{"formula": "YFe4Ge2", "sg": "Pnnm", "xc": "r2SCAN+rVV10", "V/N [A^3/atom]": 14.9}
{"formula": "B2NdRh3", "sg": "No. 191", "xc": "r2SCAN+rVV10", "modulus of elasticity in shear [GPa]": 98, "Young's modulus of elasticity [GPa]": 256}
{"formula": "(0001) AlBa2Pd surface", "sg": "No. 160", "xc": "RPA, on RPBE's structures", "hydrogen adsorption energy in the random phase approximation [eV]": -0.45}
{"formula": "(100) OsPdSb6 surface", "sg": "No. 12", "xc": "r2SCAN+rVV10", "γ_surf [J m-2]": 1.06}
{"formula": "Mo15S19", "sg": "No. 176", "xc": "r²SCAN", "V/N [A^3/atom]": 20.8, "experiment": "volume 20.46 Å³/atom (diffraction)"}
{"formula": "(110) AuIn3Mg6 surface", "sg": "No. 123", "xc": "r²SCAN", "work function Φ [eV]": 3.96}
{"formula": "CaHf(BO3)2", "sg": "R-3", "xc": "PBE0", "calculated minimum direct band gap [eV]": 7.75, "calculated band gap with SOC [eV]": 7.73, "density ρ [g/cm3]": 4.94, "energy above the convex hull of competing phases [meV atom⁻¹]": -2}
{"formula": "pyrochlore lanthanum hafnate", "sg": "No. 227", "xc": "r2SCAN+rVV10", "bulk elastic modulus [GPa]": 179}
{"formula": "Cu6NaO8", "sg": "No. 225", "xc": "r²SCAN", "formation enthalpy [eV atom⁻¹]": -0.75}
{"formula": "Sb3Sc5", "sg": "No. 193", "xc": "r²SCAN", "formation enthalpy [eV atom⁻¹]": -0.96, "experiment": "Sb3Sc5 (Pnma): formation enthalpy -763 kJ/mol (give or take 0.029, at 298 K, by direct synthesis calorimetry)"}
{"formula": "Hf2MgO5", "sg": "No. 63", "xc": "HSE", "V/N [A^3/atom]": 13.3}
{"formula": "Ba3MgTa2O9", "sg": "P-3m1", "xc": "HSE", "calculated band gap [eV]": 4.88}
{"formula": "Ir2NbTi3", "sg": "No. 99", "xc": "r²SCAN", "formation enthalpy [eV atom⁻¹]": -0.68}
{"formula": "Cu6TiZn", "sg": "No. 12", "xc": "r2SCAN+rVV10", "V/N [A^3/atom]": 12.1}
{"formula": "Ba3La4O9", "sg": "No. 146", "xc": "G0W0 with the Bethe-Salpeter equation (from r2SCAN)", "calculated G0W0+BSE optical gap [eV]": 4.44, "lowest direct excitonic transition energy from G₀W₀ and the Bethe–Salpeter equation [eV]": 4.44, "calculated electron–hole binding energy counted in the optical gap E_opt [eV]": 0.43}
{"formula": "AsS3Sb", "sg": "No. 62", "xc": "DD-RSH-CAM with spin-orbit coupling", "calculated band gap [eV]": 1.91, "experiment": "AsS3Sb (amorphous): optical gap 1.87 eV (film, 298 K, indirect allowed Tauc fit, after 532 nm laser illumination, optical transmission)"}
{"formula": "Ga2AlAsSe3", "sg": "Cm", "case": "(010) surface", "xc": "r²SCAN", "VBM depth below vacuum [eV]": 5.55}
{"formula": "Co4GaGe3", "sg": "R3", "xc": "r²SCAN", "formation enthalpy [eV atom⁻¹]": -0.09}
{"formula": "CoCu5Sc6", "sg": "No. 71", "xc": "r²SCAN", "average vacancy-set energy [eV]": 1.41}
{"formula": "As2BaO6", "sg": "No. 15", "xc": "HSE", "formation enthalpy [eV atom⁻¹]": -1.80}
{"formula": "(111) MnSb3 surface", "sg": "No. 204", "xc": "r²SCAN", "γ_surf [J m-2]": 0.58}
{"formula": "Co3Fe2Mn", "sg": "No. 164", "xc": "r²SCAN", "net magnetic moment μ [μ_B/atom]": 2.33}
{"formula": "Cu2MgSnS4", "sg": "I-42m", "xc": "derived from HSE06, and from the study of doping limits (r2SCAN+rVV10, against HSE06's band edges)", "energy difference between the n-type and p-type doping limits [eV]": 0.66}
{"formula": "N2TaZr3", "sg": "No. 11", "xc": "r²SCAN", "formation enthalpy [eV atom⁻¹]": -1.27}
{"formula": "Ni7PtSi8", "sg": "P-1", "case": "(11-2) surface, no spin", "xc": "r²SCAN", "work function Φ [eV]": 5.17}
{"formula": "(13-1) Hf7LuN16Sr8 surface", "sg": "No. 12", "xc": "r²SCAN", "γ_surf [J m-2]": 1.00}
{"formula": "F36OsY11", "sg": "No. 1", "xc": "r²SCAN", "density ρ [g/cm3]": 5.60, "energy above the convex hull of competing phases [meV atom⁻¹]": 85, "cohesive energy [eV atom⁻¹]": 5.95}
{"formula": "CO28Si7Y8", "sg": "No. 8", "xc": "r2SCAN0", "net magnetic moment μ [μ_B/atom]": 0.00}
{"formula": "Tl2HgSnTe4", "sg": "I-42m", "xc": "r2SCAN+rVV10", "net magnetic moment μ [μ_B/atom]": 0.00}
{"formula": "TlIn2I3", "sg": "P21/m", "xc": "r2SCAN+rVV10", "modulus of elasticity in shear [GPa]": 10, "Young's modulus of elasticity [GPa]": 25}
{"formula": "L12 MnPd3", "case": "elements: metals", "xc": "r²SCAN", "lowest energy change on exchanging the positions of two dissimilar atoms [eV]": 0.32}
{"formula": "In11La2Ni15", "sg": "No. 8", "xc": "r²SCAN", "remark": "the magnetic order is undecided", "maximum atomic magnetic moment μ_max [μ_B]": 0.45, "magnetization [T]": 0.03, "magnitude of the spin polarization at the Fermi level [%]": 0.00, "lowest energy among non-FM spin configurations, referenced to FM [meV per magnetic atom]": -1}